| Crystal | Space group | System | experimental value | Functional | Remark | Result |
|---|---|---|---|---|---|---|
| Pb2GeBr6 | R-3m, No. 166 | - | - | r2SCAN+rVV10 | - | hole mass (harmonic mean over directions) 1.775 m_e; shear modulus (Hill average) 8.04 GPa; Young's modulus (Hill average) 20.80 GPa; elastic constant C11 34.33 GPa; elastic constant C12 12.05 GPa |
| CuFeBr2I2 | P1, No. 1 | +1% isotropic strain within the (001) plane | - | HSE03 | - | calculated band gap 1.80 eV |
| ZrTiVS6 | Cm, No. 8 | - | - | LDA | - | density of states within about 0.2 eV of the Fermi level 0.500 states/eV per atom; spin polarisation near the Fermi level 83.85 %; largest spin moment on one atom 1.088 μB |
| Ga7AlTe3Se5 | P3m1, No. 156 | +0.75% isotropic strain within the (0001) plane | - | rev-vdW-DF2 | doubtful: the gap is so narrow that the bands may be inverted | mean electron mass 0.06 m_e |
| Ag2MnSeO6 | R3, No. 146 | parallel spin alignment | - | BLYP | - | largest spin moment on one atom 2.459 μB |
| CoCu | Pm-3m | - | - | revTPSS | doubtful: it includes the strain energy of another functional's geometry | energy of formation 0.28 eV/atom |
| TiMnO4 | P21/c, No. 14 | -2% isotropic strain within the (001) plane | - | r2SCAN | - | hole mass (harmonic mean over directions) 1.845 m_e; largest spin moment on one atom 2.728 μB; energy relative to the unstrained cell 11.45 meV/atom; mean in-plane stress, positive in tension -9.169 GPa |
| Fe2InSi | P4/mmm | on the lattice of Fe2AlSi | - | r2SCAN-L | - | net moment 0.08 μB/atom |
| ScCu4Cd | F-43m, No. 216 | - | - | r2SCAN | - | energy of formation -0.24 eV/atom |
| CsGeO6Br | P312, No. 149 | - | - | AM05 | - | volume 16.3 Å³/atom |
| LaTiNi2Ge2 | P-3m1 | +1% biaxial strain in the (0001) plane | - | r2SCAN | - | strain normal to the (0001) plane -0.730 % |
| Ag2AlGaO4 | P2/m, No. 10 | - | - | SevenNet-0 (machine-learned potential) | - | energy of formation -1.62 eV/atom |
| CuIn3As2S2 | P-4m2, No. 115 | - | - | BEEF-vdW | - | shear modulus (Hill average) 22.59 GPa; Young's modulus (Hill average) 58.98 GPa; elastic constant C11 90.81 GPa; elastic constant C12 24.49 GPa; elastic constant C13 40.54 GPa; elastic constant C33 63.94 GPa |
| MoAl5 | R-3c, No. 167 | - | - | PBEsol | - | density of states within about 0.4 eV of the Fermi level 0.269 states/eV per atom; energy relative to the P321 structure 2.08 meV/atom |
| YRu | Pm-3m, No. 221 | -1.5% axial strain in the [111] direction | - | MN12-SX | - | calculated band gap 0.00 eV |
| Pb3Cd2Te5 | R-3m | - | - | MACE-MPA-0 (machine-learned potential) | - | lowest optical phonon at the zone centre (negative if imaginary) 22.53 cm⁻¹ |
| CsFe2Sb2 | I4/mmm | - | volume = 24.62 Å³/atom (diffraction) | PBEsol | - | volume 24.0 Å³/atom |
| C5H6N2O5 | P-1, No. 2 | +1.2% isotropic strain within the (001) plane | - | HSE06+D3(BJ) | - | mean electron mass 7.13 m_e |
| PrMnSi | P4/nmm | - | - | r2SCAN-L | 4f moments left out | net moment 0.57 μB/atom |
| In6AlSb7 | R3m, No. 160 | +0.75% axial strain in the [1-100] direction | - | PBEsol | - | volume 34.0 Å³/atom |
| AgZnIn2 | R-3m, No. 166 | - | - | LDA | - | density of states within about 0.2 eV of the Fermi level 0.316 states/eV per atom |
| BeZnO2 | I-42d, No. 122 | - | - | BEEF-vdW | - | bulk modulus 161 GPa |
| Ag2CrS2F | P-3m1, No. 164 | two-up, two-down spin sequence | - | WC+U | - | calculated band gap 0.50 eV |
| WIr5Al4 | P4/mmm, No. 123 | - | - | HSEsol | - | volume 13.3 Å³/atom |
| Sc2Al3BN6 | R3, No. 146 | - | - | PET-OMat-S (machine-learned potential) | - | shear modulus (Hill average) 88.73 GPa; Young's modulus (Hill average) 228.4 GPa; elastic constant C11 305.5 GPa; elastic constant C12 130.8 GPa; elastic constant C13 123.2 GPa; elastic constant C33 252.9 GPa |
| NOIF4 | I4cm, No. 108 | under 1 GPa | - | HSE06+D3 | - | calculated smallest direct gap 2.070 eV |
| ZrTaNb | P3m1, No. 156 | -2.4% isotropic strain within the (0001) plane | - | r2SCAN | - | reflectance at 589 nm 58.81 %; refractive index at 589 nm 2.103; extinction coefficient at 589 nm 3.285; refractive index at 193 nm 1.056; extinction coefficient at 193 nm 2.877 |
| Cs2Ag2HfSe4 | C222, No. 21 | - | - | PBEsol | - | shear modulus (Hill average) 13.99 GPa; Young's modulus (Hill average) 35.25 GPa; Poisson's ratio (Hill average) 0.260; longitudinal speed of sound in a polycrystal 2.701 km/s; transverse speed of sound in a polycrystal 1.538 km/s |
| Ti5MoFe6 | Immm, No. 71 | - | - | SevenNet-0 (machine-learned potential) | doubtful: it relaxed to a cell whose proportions differ from the given one's by over 8% | volume 13.1 Å³/atom |
| C10H10Br2N2 | P-1, No. 2 | under 3 GPa | - | LDA | - | hole mass (harmonic mean over directions) 2.175 m_e |
| Ga5AlN4As2 | Cm | - | - | PET-OMat-S (machine-learned potential) | - | lowest optical phonon at the zone centre (negative if imaginary) 68.62 cm⁻¹ |
| CdHfO3 | R-3, No. 148 | under 6 GPa | - | TPSS | - | calculated smallest direct gap 3.445 eV |